Simulation summary

| compound | symmetry | system | theory | remark | largest atomic spin magnetic moment [μB] | measured |
|---|---|---|---|---|---|---|
| MnTiF6 | Fm-3m | (001) surface, 7.9 Å film | DFT-r2SCAN | - | 4.326 | - |
| (110) monoclinic Cr1 F8 Sc2 surface | C2/m | 10.2 Å thick | r²SCAN+rVV10 | - | 3.257 | - |
| hexagonal thallium cobalt trichloride | P6₃/mmc | - | r²SCAN+rVV10 | - | 2.615 | - |
| triclinic Fe1 O5 P1 Zn1 | P1̄ | - | DFT-r2SCAN | - | 3.944 | - |
| cubic Br6 K2 U1 | Fm3̄m | - | PBEsol+U | - | 2.118 | - |
| RbGdTe4 | P4/nbm | - | DFT-r2SCAN | - | 6.796 | - |
| (101̄0) rhombohedral F6 Ga1 Ni1 surface | R3̄ | 5.6 Å thick | DFT-r2SCAN | - | 2.079 | - |
| Co2TiO4 | Imma | - | BLYP | not the ground state | 2.537 | Co2TiO4 (alloy, Fd-3m): ordered moment = 2.11 μB (for Co, 1.6 K, neutron powder diffraction) |